Q: What does optB88-vdW give for Zr2Pd3AlCl2 (I-4m2) (on the lattice of Ti2Pd3AlCl2)?
A: The theoretical band-gap energy is 0.00 eV.

Q: What does HSE06@PBE give for ZrWO5 (I4mm)?
A: The theoretical band-gap energy is 3.18 eV.

Task: estimate the rSCAN result for half-Heusler TiNiSn (F-43m).
Answer: theoretical band-gap energy 0.54 eV

When PbFCl (P4/nmm) at ambient pressure is measured, the band gap is 5.2 eV (single crystal, reflection spectroscopy).
Task: estimate the DFT-PBE result for matlockite (PbFCl) (P4/nmm) (at 4 GPa).
Answer: theoretical band-gap energy 3.47 eV

Task: estimate the rev-vdW-DF2 result for K4P3I3 (Cm).
Answer: theoretical band-gap energy 1.27 eV

Q: What does DFT-HSE06 give for Y3ScIn2N6 (Pmmm)?
A: The theoretical band-gap energy is 1.36 eV.

Task: estimate the LDA (VWN) result for Mn2OS (R-3m) (no spin).
Answer: theoretical band-gap energy 0.00 eV

Q: What does DFT-PBEsol give for Nb2CN (Pmmn) (-2% uniaxial strain along [001])?
A: The theoretical band-gap energy is 0.00 eV.

Q: What does AM05 give for ordered Hf0.75Ti0.25N (Pm-3m)?
A: The theoretical band-gap energy is 0.00 eV.

Q: What does PBE0@PBE give for Zr2GeSiO8 (P-4m2)?
A: The theoretical band-gap energy is 7.13 eV.

Task: estimate the HSEsol result for zinc diselenide (Pa-3) (on the lattice of CdSe2).
Answer: theoretical band-gap energy 1.44 eV

Task: estimate the DFT (LDA) result for Mg2SnSiN4 (I-4) (+0.8% uniaxial strain along [001]).
Answer: theoretical band-gap energy 1.99 eV

Q: What does HSE06@PBE give for SrPbBr4 (P4/nmm)?
A: The theoretical band-gap energy is 3.53 eV.

Task: estimate the DFT-PBE result for Mg2CdZnO4 (Pm).
Answer: theoretical band-gap energy 1.20 eV

Task: estimate the DFT-HSE06 result for ordered Ga0.5Al0.5N (P3m1).
Answer: theoretical band-gap energy 4.22 eV

Q: What does DFT-PBE give for PtNiSi2 (Pmc2_1) (+0.8% biaxial strain in the (010) plane)?
A: The theoretical band-gap energy is 0.00 eV.

Task: estimate the DFT-PBE result for In2GaAlS6 (P-6m2) (at 1 GPa).
Answer: theoretical band-gap energy 0.46 eV

Q: What does PBE0 give for Ge9Si (R3m) (-0.5% biaxial strain in the (0001) plane) (remark: doubtful: the k-mesh, or the interpolation on it, may be too coarse)?
A: The theoretical band-gap energy is 1.39 eV.

Q: What does DFT-HSE06 give for TiWO5 (I4mm)?
A: The theoretical band-gap energy is 1.88 eV.

Task: estimate the WC result for GdNiSb (F-43m).
Answer: theoretical band-gap energy 0.29 eV

Q: What does HSE06@PBE give for AlInGa6P2As6 (Cm) (+1.5% shear strain between [100] and [010])?
A: The theoretical band-gap energy is 1.44 eV.

Q: What does AM05 give for AgCu (P3m1)?
A: The theoretical band-gap energy is 0.00 eV.

Q: What does DFT-PBE give for CrAlB3 (Cm) (-3% biaxial strain in the (001) plane)?
A: The theoretical band-gap energy is 0.00 eV.

Experiment gives SnSSe (alloy, P-3m1) a band gap of 1.59 eV (nanostructure, diffuse reflectance).
Q: What does DFT-HSE06 give for Janus SnSSe (P3m1)?
A: The theoretical band-gap energy is 1.47 eV.

Q: What does HSE06@PBE give for YLuO3 (P-3m1) (-0.5% biaxial strain in the (0001) plane)?
A: The theoretical band-gap energy is 6.15 eV.

Experiment gives KMgBi (P4/nmm) a band gap of 0.02 eV (single crystal, 5.2 K, scanning tunnelling spectroscopy).
Q: What does DFT-r2SCAN give for KMgBi (P4/nmm)?
A: The theoretical band-gap energy is 0.97 eV.

Experimentally, InTe (P63/mmc) has a band gap of 1.8 eV (film, 2 layers, scanning tunnelling spectroscopy).
Task: estimate the DFT-HSE06 result for InTe (P63/mmc).
Answer: theoretical band-gap energy 1.01 eV

In experiments on Sn3N4 (γ, spinel, Fd-3m), the band gap is 1.6 eV (direct, approximate).
Q: What does PBE0@PBE give for β-tin nitride?
A: The theoretical band-gap energy is 1.95 eV.

Q: What does DFT (LDA) give for PtAuRuAl (Pmmm) (at 9 GPa)?
A: The theoretical band-gap energy is 0.00 eV.

Q: What does DFT-r2SCAN give for Zr2As3PS12 (Pm)?
A: The theoretical band-gap energy is 1.42 eV.

Q: What does mBJ give for Ga4PN3 (P-43m) (at 10 GPa)?
A: The theoretical band-gap energy is 0.76 eV.

Task: estimate the DFT-PBEsol result for ScGaO3 (P6_3/mmc) (-1.2% biaxial strain in the (11-20) plane).
Answer: theoretical band-gap energy 2.94 eV